At the r2SCAN level, CeNiSn (#62) shows a mass density of 8.13 g/cm3, an energy above the convex hull of competing phases of 27 meV per atom, an E_coh per atom of 4.59 eV atom⁻¹ and an electronic density of states at the Fermi level N(E_F) of 1.12 per eV per atom. At the r2SCAN level, Rb2TlGaF6 (#14) (spin polarisation off) shows an average volume per atom of 18.1 Å³ per atom. At the r2SCAN level, Si2ON2 (R3) shows a magnetic moment per atom of 0.00 μB/atom. According to PBE+D3, P2NH3I4 (#1) has an average volume per atom of 25.1 Å³ per atom. According to r2SCAN, GaAl(PO4)2 (C2) has a mass density of 2.78 g/cm3, an energy above the convex hull of competing phases of 8 meV per atom and an E_coh per atom of 5.57 eV atom⁻¹. According to r2SCAN+rVV10, CsCuHgS2 (#67) has an E_form of -0.65 eV atom⁻¹. According to r2SCAN+U+rVV10, Tl2NiCoCl6 (#123) has a site magnetic moment (max.) of 2.62 Bohr magnetons, a net magnetization of 0.00 T and an energy by which FM order is favored over the best competing order of -116 meV per magnetic atom. According to r2SCAN+U, NaFe11O17 (#160) has a mass density of 4.16 g/cm3 and an energy above the convex hull of competing phases of 40 meV per atom. According to r2SCAN+rVV10, Li2YbPb (#225) has a mass density of 7.96 g/cm3, an E_coh per atom of 2.61 eV atom⁻¹ and an electronic density of states at the Fermi level N(E_F) of 0.144 per eV per atom. At the r2SCAN+rVV10 level, NaCu2NbS4 (#40) shows an average volume per atom of 22.4 Å³ per atom. In the lab, it shows a volume of 23.40 Å³/atom (150 K, diffraction). According to r2SCAN, GdRhSi (#62) has an E_form of -1.03 eV atom⁻¹. According to r2SCAN, HgBF4 (P3m1) has an E_form of -2.49 eV atom⁻¹. According to G0W0 with spin-orbit coupling, ZrSnF6 (Fm-3m) has a theoretical energy band gap of 7.53 eV. According to r2SCAN, TiWN2 (P63/mmc) has an average volume per atom of 9.9 Å³ per atom. At the HSE06 level, K2Te7 (R-3c) shows a theoretical E_g^dir of 0.86 eV. According to r2SCAN+rVV10, double perovskite Sr2NiMoO6 (#87) has an average volume per atom of 12.0 Å³ per atom. When Sr2NiMoO6 (I4/m) is measured, the volume is 12.16 Å³/atom (diffraction). At the r2SCAN level, ZnFe2TcO6 (#146) shows a mass density of 5.92 g/cm3, an energy above the convex hull of competing phases of 35 meV per atom and an E_coh per atom of 5.05 eV atom⁻¹. At the r2SCAN+rVV10 level, BaHgSe2 (#26) shows a magnetic moment per atom of 0.00 μB/atom. According to r2SCAN+rVV10, ordered In0.75Ga0.25Br (#25) has a theoretical energy band gap of 0.89 eV. At the r2SCAN level, SrCa2MgSn2 (I-42d) shows a mass density of 3.40 g/cm3, an energy above the convex hull of competing phases of 146 meV per atom and an E_coh per atom of 2.95 eV atom⁻¹. At the r2SCAN level, GdFeB4 (#65) shows a site magnetic moment (max.) of 6.96 Bohr magnetons, a net magnetization of 1.08 T, an absolute spin polarisation at the Fermi level of 11 % and an energy by which FM order is favored over the best competing order of -28 meV per magnetic atom. According to r2SCAN+U, MnSn2F6 (C2/c) has a magnetic moment per atom of 0.00 μB/atom. At the r2SCAN level, Y2Ni3Ir (#166) shows an average volume per atom of 15.8 Å³ per atom. At the PBEsol level, D019 Co3Pt (P63/mmc) shows an average volume per atom of 11.7 Å³ per atom.